formula  space group  system  expt.  method  remark  result
Hf4Zr2CoBi2  Amm2  -  -  MACE-MPA-0 (machine-learned potential)  -  average volume per atom 21.7 Å³/atom
Ni₇Co  #166  -  -  SevenNet-0 (machine-learned potential)  -  average volume per atom 10.9 Å³/atom
Cr3Os  Pm-3n  -  volume 12.85 Å³/atom (diffraction)  GAM  -  average volume per atom 12.3 Å³/atom
HgSnS  #63  external pressure of 1 GPa  -  rev-vdW-DF2  -  near-Fermi-level density of states (DOS, window half-width ≈ 0.2 eV) 0.108 states/eV per atom
L21 MnPd₂In  -  +1% biaxial strain parallel to (001)  -  SevenNet-l3i5 (machine-learned potential)  -  average volume per atom 16.5 Å³/atom
Sn3Si3C8  R3m  at 1.5 GPa  -  DFT (r2SCAN)  -  theoretical E_gap 0.00 eV
In2AlGaS4  P1  -  -  DFT (LDA)  -  theoretical minimum vertical band gap 0.954 eV
GeSiO4  I41md  +1.5% biaxial strain in the (001) plane  -  r²SCAN0  -  theoretical E_gap 6.37 eV
Ca8Pd5AuZn2  Fmm2  Fmm2 order with 33% unlike pairs  -  DFT (r2SCAN)  -  near-Fermi-level density of states (DOS, window half-width ≈ 0.4 eV) 0.418 states/eV per atom
Hf₃S₅Se  #8  -  -  r²SCAN+D3(BJ)  -  formation enthalpy -1.84 eV per atom
La2PbI2  R-3m  +0.5% biaxial strain in the (001) plane  -  M05-2X  -  onset energy of strong light absorption (abs. coeff. 10/μm) 3.052 eV; reflectance (589 nm) 22.24 %; n(589 nm) 2.785; k (589 nm) 0.000; n(193 nm) 2.563; k (193 nm) 1.524
Rb2InH5  P4/mmm  -  -  PET-OMAD-S (machine-learned potential)  -  B0 15 GPa
La₂BiTe  #67  -  -  PET-OMat-S (machine-learned potential)  -  average volume per atom 35.5 Å³/atom
tantalum(IV) sulfide  #166  uniaxial strain ∥ [11-20]: -1%  unstrained TaS2 (Fmm2): volume 35.06 Å³/atom (diffraction)  r²SCAN+D3(BJ)  -  average volume per atom 19.6 Å³/atom
Ti6O  P-31m  -1% uniaxial strain along [0001]  unstrained Ti6O (P-31m): a = 5.13, c = 4.74 Å (diffraction)  DFT (r2SCAN)  -  unit-cell parameter a 5.115 Å; unit cell dimension c 4.680 Å; density 4.748 g cm⁻³; average nearest-neighbor distance ⟨dNN⟩ 2.083 Å; shortest Ti–neighbor distance in the first coordination shell 2.083 Å; longest Ti bond length in the first coordination shell 2.083 Å
TaPt₃  #139  -  TaPt3 (Pmmn): volume 15.39 Å³/atom (diffraction)  HSEsol  -  average volume per atom 15.2 Å³/atom
bismuth diselenide  #166  -  -  vdW-DF-cx  -  theoretical E_gap 0.00 eV
NbW₇  #123  external pressure of 16 GPa  -  DFT (r2SCAN)  -  average volume per atom 15.3 Å³/atom
trimanganese silicide  #194  uud state  Mn3Si (cubic, Fm-3m): density 6.6 g/cm³  DFT (PBEsol)  -  unit-cell parameter a 4.989 Å; unit cell dimension c 4.091 Å; density 7.310 g cm⁻³; average nearest-neighbor distance ⟨dNN⟩ 2.417 Å
TaW₃Cu₂  #65  uniaxial strain ∥ [010]: -1.5%  -  HISS  -  average volume per atom 14.9 Å³/atom
U₂Pt₂Sn  #127  applied [100]–[001] shear of +1.5%  -  CHGNet 0.3.0 (machine-learned potential)  -  strain-induced change in total energy 0.179 meV per atom; shear stress σs 0.177 GPa
MgTeMoO₆  #18  +1% biaxial strain parallel to (001)  MgTeMoO6 (P21212): a = 5.038, b = 5.269, c = 8.899 Å (on the paper's own axes)  r²SCAN+rVV10  -  unit-cell parameter a 5.068 Å; unit-cell parameter b 5.300 Å; unit cell dimension c 8.742 Å; density 4.863 g cm⁻³; average nearest-neighbor distance ⟨dNN⟩ 1.847 Å; shortest Mo–neighbor distance in the first coordination shell 1.713 Å
YPb₃  #221  -  band gap 0 eV (L1_2, a metal, no gap)  GW (G0W0@PBE)  -  theoretical E_gap 0.00 eV
In₂Ga₃P₄Sb  #8  uniaxial strain ∥ [010]: +2.4%  -  hybrid DFT (HSE06)  -  theoretical minimum vertical band gap 1.495 eV
Cd₅Be₂Se₂Te₅  #160  -  -  SevenNet-l3i5+D3(BJ) (machine-learned potential)  -  c44 11.59 GPa; Poisson's ratio (Hill) 0.409; polycrystalline longitudinal sound velocity 3.154 km s⁻¹; shear sound speed (polycrystalline) 1.238 km s⁻¹; ΘD (elastic) 135.7 K
In₂Al₅P₅Sb₂  #160  uniaxial strain ∥ [11-20]: -3%  -  hybrid DFT (HSE06)  -  mean lateral strain ε_lat 0.729 %
In₂Al₅As₄P₃  #160  external pressure of 1 GPa  -  DFT (r2SCAN)  -  directional harmonic mean hole mass ⟨1/mh*⟩⁻¹ 0.313 m_0
CuInSn  #216  -  -  DFT (LDA)  -  average volume per atom 20.2 Å³/atom
CrFeIr₂  #47  biaxially strained by +3% in the (001) plane, cell otherwise fixed  -  HISS  doubtful: the run may have ended in a false, metastable or unconverged electronic or spin state  net magnetic moment μ 1.11 Bohr magnetons per atom
SbN₉  #148  external pressure of 2 GPa  -  DFT (LDA)  -  theoretical minimum vertical band gap 2.137 eV
SnAl₂C  #166  -  -  MACE-MPA-0 (machine-learned potential)  -  G_Hill 29.08 GPa; Young's modulus (Voigt–Reuss–Hill average) 77.98 GPa; c11 175.6 GPa; c12 59.13 GPa; c13 10.61 GPa; c33 222.5 GPa
Hf₄AuGeC₂  #187  biaxially strained by +3% in the (0001) plane, cell otherwise fixed  -  DFT (PBEsol)  -  near-Fermi-level density of states (DOS, window half-width ≈ 0.2 eV) 0.469 states/eV per atom; strain-induced change in total energy 32.82 meV per atom; average of the two in-plane principal stresses (tension taken as positive) 10.40 GPa